TaNb$_2$WC$_4$ (R3m, No. 160); PET-OMAD-S (machine-learned potential); volume: 10.8 Å^3/atom
Li2BeSnSe4 (I-4), at 0.5 GPa; PET-MAD-S 1.6 (machine-learned potential); volume: 22.9 Å^3/atom
ThSi2-type BaGe$_2$ (I4$_1$/amd, No. 141); PET-OMAD-S (machine-learned potential); volume: 27.2 Å^3/atom [lab value: volume = 27.76 Å³/atom (diffraction)]
AgAuNiSn (P3m1, No. 156), pressure: 5 GPa; HSEsol; volume: 16.3 Å^3/atom
MgZnLa$_2$Al$_2$ (Immm, No. 71); HSE06; volume: 25.4 Å^3/atom
CdBi$_2$S$_4$ (R$\bar{3}$m, No. 166); r²SCAN+D3(BJ); volume: 24.3 Å^3/atom
AsS (Fm$\bar{3}$m, No. 225); LDA; volume: 18.5 Å^3/atom [lab value: AsS (P21/c): volume = 24.91 Å³/atom (293 K, diffraction)]
SrNiCoSn$_2$ (P4/nmm, No. 129), biaxial ε$_∥$ = +0.5%, (001) plane; PBEsol; volume: 20.2 Å^3/atom